DFT results

Pb4ZnCdSn2Te8 (I4/mmm) | vdW-DF-cx | atomic volume: 31.8 Å3/atom
In5AlAsP5 (R3) | PBEsol | atomic volume: 24.8 Å3/atom
titanium ruthenium nickel germanide (Ti2RuNiGe2) (Pmn21) | r2SCAN | atomic volume: 14.5 Å3/atom
Rh-Pd-Au compound RhPd5Au3 (Imm2) | r2SCAN | atomic volume: 15.8 Å3/atom
L10 FeNi (P4/mmm) | r2SCAN | atomic volume: 11.3 Å3/atom [experimental value: volume 11.49 Å³/atom (diffraction)]
Rb2K2Cd2SnSi (Amm2) | PET-OMat-S (machine-learned potential) | atomic volume: 38.8 Å3/atom
Sr2AgZn (P4/mmm) | LDA | atomic volume: 26.6 Å3/atom
RbNaMgCdBi2 (Pmm2) | r2SCAN | atomic volume: 34.1 Å3/atom
In2Al5GaP6Sb2 (Pm) | r2SCAN | atomic volume: 23.8 Å3/atom
Sr4Sb2O (I4mm) | SevenNet-0 (machine-learned potential) (remark: doubtful) | atomic volume: 30.9 Å3/atom
Zr2VMnGe2 (P-4m2) | PBEsol (remark: doubtful) | atomic volume: 16.1 Å3/atom
Ni-Ag compound Ni4Ag3 (I4/mmm) | PBEsol | atomic volume: 13.1 Å3/atom